{"formula": "CoCd3Se2S2", "sg": "Amm2", "case": "spins ferromagnetic", "xc": "PBE", "lattice parameter a [Å]": 4.182, "length of lattice vector b [Å]": 8.331, "c-axis length [Å]": 11.82, "density ρ [g/cm^3]": 4.986, "mean nearest-neighbor separation [Å]": 2.476}
{"formula": "MoWO6", "sg": "P4mm", "xc": "PBEsol", "lattice parameter a [Å]": 5.304, "c-axis length [Å]": 3.963, "density ρ [g/cm^3]": 5.596, "mean nearest-neighbor separation [Å]": 1.817}
{"formula": "LuEu4Mo2B7", "sg": "Cmmm", "xc": "PBE+U", "lattice parameter a [Å]": 8.321, "length of lattice vector b [Å]": 15.56, "c-axis length [Å]": 3.888}
{"formula": "sodium iron arsenide", "sg": "P4/nmm", "case": "-1.2% biaxial strain in the (001) plane", "xc": "PBEsol", "lattice parameter a [Å]": 3.821, "c-axis length [Å]": 6.934, "density ρ [g/cm^3]": 5.044, "mean nearest-neighbor separation [Å]": 2.514, "minimum first-shell distance around Fe [Å]": 2.307, "longest center-to-vertex distance in the Fe coordination polyhedron [Å]": 2.307, "experiment": "unstrained NaFeAs (tetragonal, P4/nmm): a = 3.949, c = 7.04 Å (powder, diffraction)"}
{"formula": "Pd4Se", "sg": "P-421c", "case": "+1% biaxial strain in the (001) plane", "xc": "r2SCAN", "lattice parameter a [Å]": 5.330, "c-axis length [Å]": 5.620, "density ρ [g/cm^3]": 10.49, "mean nearest-neighbor separation [Å]": 2.488, "minimum first-shell distance around Pd [Å]": 2.488, "longest center-to-vertex distance in the Pd coordination polyhedron [Å]": 3.183, "experiment": "unstrained Pd4Se (P-421c): density 10.74 g/cm³ (pycnometry); unstrained Pd4Se (tetragonal, P-421c): a = 5.234, c = 5.647 Å"}
{"formula": "NiFe", "sg": "R-3m", "case": "+0.5% biaxial strain in the (0001) plane", "xc": "PBEsol", "lattice parameter a [Å]": 2.490, "c-axis length [Å]": 12.21, "density ρ [g/cm^3]": 8.706, "mean nearest-neighbor separation [Å]": 2.490, "minimum first-shell distance around Ni [Å]": 2.490, "longest center-to-vertex distance in the Ni coordination polyhedron [Å]": 2.491, "experiment": "unstrained NiFe (tetrataenite, P4/mmm): density 8.28 g/cm³"}
{"formula": "marcasite iron disulphide", "sg": "Pnnm", "case": "+0.8% uniaxial strain along [001]", "xc": "PBE", "lattice parameter a [Å]": 4.424, "length of lattice vector b [Å]": 5.407, "c-axis length [Å]": 3.417, "density ρ [g/cm^3]": 4.873, "mean nearest-neighbor separation [Å]": 2.227, "minimum first-shell distance around S [Å]": 2.227, "experiment": "FeS2 (marcasite, Pnnm): a = 4.447, b = 5.429, c = 3.385 Å (single crystal, 160 K, Pnnm setting, single-crystal X-ray diffraction, on the paper's own axes); unstrained FeS2 (marcasite, Pnnm): density 4.9 g/cm³ (mineral specific gravity)"}
{"formula": "Tl5Ni9B4", "sg": "P6/mmm", "xc": "PBE", "lattice parameter a [Å]": 5.393, "c-axis length [Å]": 9.952}
{"formula": "SnCo2Sm6", "sg": "Immm", "xc": "PBE", "lattice parameter a [Å]": 9.543, "length of lattice vector b [Å]": 9.925, "c-axis length [Å]": 10.19}
{"formula": "Nb5TaC2N4", "sg": "C2/m", "case": "-0.8% biaxial strain in the (010) plane", "xc": "r2SCAN", "lattice parameter a [Å]": 16.24, "length of lattice vector b [Å]": 3.144, "c-axis length [Å]": 5.393, "density ρ [g/cm^3]": 9.277, "mean nearest-neighbor separation [Å]": 2.176, "minimum first-shell distance around C [Å]": 2.150}
{"formula": "Li8SiGeO8", "sg": "Amm2", "case": "+0.5% uniaxial strain along [010]", "xc": "PBE", "lattice parameter a [Å]": 6.016, "length of lattice vector b [Å]": 7.774, "c-axis length [Å]": 7.365, "density ρ [g/cm^3]": 2.741, "mean nearest-neighbor separation [Å]": 1.824, "minimum first-shell distance around Ge [Å]": 1.782}
{"formula": "Nb2Ti7", "sg": "P-6m2", "xc": "PBE", "lattice parameter a [Å]": 4.636, "c-axis length [Å]": 8.401, "density ρ [g/cm^3]": 5.532, "mean nearest-neighbor separation [Å]": 2.714, "minimum first-shell distance around Ti [Å]": 2.676, "longest center-to-vertex distance in the Ti coordination polyhedron [Å]": 3.027}
{"formula": "MoWSe4", "sg": "Pmmn", "case": "+0.5% uniaxial strain along [010]", "xc": "PBE+D3(BJ)", "lattice parameter a [Å]": 3.278, "length of lattice vector b [Å]": 12.82, "c-axis length [Å]": 5.679, "density ρ [g/cm^3]": 8.289, "mean nearest-neighbor separation [Å]": 2.530, "minimum first-shell distance around Mo [Å]": 2.528}
{"formula": "MnP-type nickel monosilicide", "xc": "PBEsol", "lattice parameter a [Å]": 5.115, "length of lattice vector b [Å]": 3.354, "c-axis length [Å]": 5.506, "density ρ [g/cm^3]": 6.102, "mean nearest-neighbor separation [Å]": 2.264, "experiment": "a = 5.178, b = 3.331 Å (orthorhombic Pnma, Pnma setting, powder XRD, on the paper's own axes), density 5.86 g/cm³ (B31 (MnP type))"}
{"formula": "ZnMg3O4", "sg": "Cmmm", "xc": "PBEsol", "lattice parameter a [Å]": 5.971, "length of lattice vector b [Å]": 8.451, "c-axis length [Å]": 2.992, "density ρ [g/cm^3]": 4.450, "mean nearest-neighbor separation [Å]": 2.101, "minimum first-shell distance around Mg [Å]": 2.088}
{"formula": "PtSiCSn", "sg": "R3m", "case": "at 16 GPa", "xc": "rev-vdW-DF2", "lattice parameter a [Å]": 3.012, "c-axis length [Å]": 21.51, "density ρ [g/cm^3]": 10.44, "mean nearest-neighbor separation [Å]": 2.039, "minimum first-shell distance around Sn [Å]": 2.167, "longest center-to-vertex distance in the Sn coordination polyhedron [Å]": 2.167}